Calculated properties

Compound  Symmetry  System  expt.  Functional  Remark  Result
EuGe2-type BaSi2  -  under biaxial strain of +1.5% in the (0001) plane  -  PBEsol+D3  -  D(E) averaged from about 0.2 eV below to about 0.2 eV above E_F 0.411 states/eV per atom; average v_F 5.851 10⁵ m/s; ΔE vs. the undeformed cell 4.368 meV per atom; half-trace of the in-plane stress tensor (compression negative) 1.758 GPa
N4 V3 Zr1  I4/mmm  -  -  SG4  -  D(E) averaged from about 0.2 eV below to about 0.2 eV above E_F 0.863 states/eV per atom
Au1 Co1 Sn2  P-3m1  -  -  HSE06 hybrid DFT  -  D(E) averaged from about 0.2 eV below to about 0.2 eV above E_F 0.395 states/eV per atom; average v_F 8.913 10⁵ m/s
Ba1 Cu1 Ge1  P-6m2  -  -  HISS  -  D(E) averaged from about 0.2 eV below to about 0.2 eV above E_F 0.413 states/eV per atom; average v_F 6.199 10⁵ m/s
Ge1 In1 Mn2  P4/mmm  -  -  DFT (PBEsol)  -  D(E) averaged from about 0.2 eV below to about 0.2 eV above E_F 0.593 states/eV per atom; average v_F 3.094 10⁵ m/s; degree of spin polarisation around E_F -18.46 %; G_Hill 63.86 GPa; polycrystalline Young's modulus (Hill) 164.8 GPa; elastic stiffness constant C11 236.9 GPa
Au2 Ga1 La1 Zn1  I-4m2  -  -  vdW-DF-cx  doubtful: it relaxed to a cell whose proportions differ from the given one's by over 8%  D(E) averaged from about 0.2 eV below to about 0.2 eV above E_F 0.574 states/eV per atom
Co2FeSi  Fm-3m  -2.4% uniaxial strain along [001]  unstrained Co2FeSi (L2_1 full Heusler, Fm-3m): ordered moment = 2.6 μB (for Fe, 300 K, XMCD at L2)  HSEsol  -  D(E) averaged from about 0.2 eV below to about 0.2 eV above E_F 0.112 states/eV per atom; degree of spin polarisation around E_F 100 %; maximum atom-resolved spin moment 3.286 μ_B; ΔE vs. the undeformed cell 5.871 meV per atom; longitudinal stress in uniaxial tension (+) or compression (−) -6.903 GPa
Ag3 Li1  Pm-3m  -  -  r2SCAN meta-GGA  doubtful  D(E) averaged from about 0.2 eV below to about 0.2 eV above E_F 0.323 states/eV per atom; average v_F 10.10 10⁵ m/s
Al1 Ca1 Ni3 Zn1  P2/m  -0.5% axial strain in the [100] direction  -  DFT (PBEsol)  -  D(E) averaged from about 0.2 eV below to about 0.2 eV above E_F 0.563 states/eV per atom; ΔE vs. the undeformed cell 0.164 meV per atom; longitudinal stress in uniaxial tension (+) or compression (−) -0.711 GPa
Ba1 Ga2 In2  I4/mmm  at 2 GPa  -  AM05  -  D(E) averaged from about 0.2 eV below to about 0.2 eV above E_F 0.221 states/eV per atom
Ba1 Ca1 Nb2 O6  Fm-3m  at 7.5 GPa  -  SOGGA  -  D(E) averaged from about 0.2 eV below to about 0.2 eV above E_F 0.221 states/eV per atom
Hg4 Mg1 O5  I4/m  -  -  N12  -  D(E) averaged from about 0.2 eV below to about 0.2 eV above E_F 0.323 states/eV per atom